Computed values

[HSE03+SOC] BiNaO6Sn2 in R3: atomic volume = 13 Å3/atom
[SCAN+rVV10] Heusler Pd2ScSn, +1% [001] uniaxial strain: atomic volume = 17 Å3/atom; vs experiment: unstrained Pd2ScSn (Fm-3m): volume 17.19 Å³/atom (diffraction)